Simulation summary

Pb2Sn2SSe3 (space group Pmm2) / r2SCAN meta-GGA / average volume per atom: 28.0 Å³ per atom
Ag3AlGa2O6 (space group C2/m), +1% uniaxial strain along [001] / GGA-PBEsol / average volume per atom: 11.6 Å³ per atom
Li<sub>2</sub>BeSiTe<sub>4</sub> (space group I-4) / LAK / average volume per atom: 28.6 Å³ per atom
Al<sub>3</sub>Co (space group Cmcm) / r2SCAN+rVV10 / average volume per atom: 13.4 Å³ per atom
Pb<sub>3</sub>Mg<sub>3</sub>Se<sub>5</sub>Te (space group P3m1) / GGA-PBEsol / average volume per atom: 32.3 Å³ per atom
PdNb<sub>2</sub>Si<sub>2</sub> (space group Immm), +1.5% strain applied along the [100] axis / r2SCAN meta-GGA / average volume per atom: 15.3 Å³ per atom
Ga<sub>3</sub>Y<sub>6</sub>In<sub>2</sub>Si (space group I4mm) / HSE06 hybrid DFT / average volume per atom: 23.8 Å³ per atom
ScCsS<sub>2</sub> (space group P6<sub>3</sub>/mmc) / r2SCAN meta-GGA / average volume per atom: 25.9 Å³ per atom
WMoSe<sub>2</sub>Te<sub>2</sub> (space group P-6m2) / DFT-LDA / average volume per atom: 21.5 Å³ per atom
monoclinic BiBa<sub>2</sub>SbO<sub>6</sub> / GGA-PBEsol / average volume per atom: 15.5 Å³ per atom; vs observed: volume 15.54 Å³/atom (diffraction)
Be<sub>3</sub>MgH<sub>4</sub>F<sub>4</sub> (space group C2) / PET-MAD-S 1.6 (machine-learned potential) / average volume per atom: 12.1 Å³ per atom
Zn<sub>3</sub>Mg<sub>3</sub>GeO<sub>8</sub> (space group C2/m) / r2SCAN meta-GGA / average volume per atom: 10.0 Å³ per atom
In3GaAs2Sb2 (space group C2/m) / DFT-LDA / average volume per atom: 23.5 Å³ per atom
CdBeSi<sub>2</sub>P<sub>4</sub> (space group I-4) / PET-OMAD-S (machine-learned potential) / average volume per atom: 18.6 Å³ per atom
Pb4Se2TeS (space group Cm) / PET-OMAD-S (machine-learned potential) / average volume per atom: 28.9 Å³ per atom
Ti<sub>3</sub>Ge (space group I4/mmm) / WC / average volume per atom: 15.7 Å³ per atom
Rh<sub>2</sub>CaGeP (space group I4mm) / BEEF-vdW / average volume per atom: 17.3 Å³ per atom
Ga<sub>2</sub>InAlS<sub>4</sub>Se<sub>2</sub> (space group P1) / GGA-PBEsol (remark: doubtful: it relaxed to a cell whose proportions differ from the given one's by over 8%) / average volume per atom: 23.3 Å³ per atom
Ta6GaSi (space group Pm-3) / SG4 / average volume per atom: 16.7 Å³ per atom
Ti<sub>2</sub>As (space group P-62m) / rev-vdW-DF2 / average volume per atom: 16.1 Å³ per atom
scheelite-type BaWO4 (space group I41/a), at 4.5 GPa / GGA-PBEsol / average volume per atom: 15.4 Å³ per atom
PdPtMgSi (space group F-43m) / HSE06 hybrid DFT / average volume per atom: 14.4 Å³ per atom
CoLuSi (space group P4/nmm) / SevenNet-0 (machine-learned potential) / average volume per atom: 16.7 Å³ per atom
MoHf (space group Cmme) / optPBE-vdW / average volume per atom: 18.8 Å³ per atom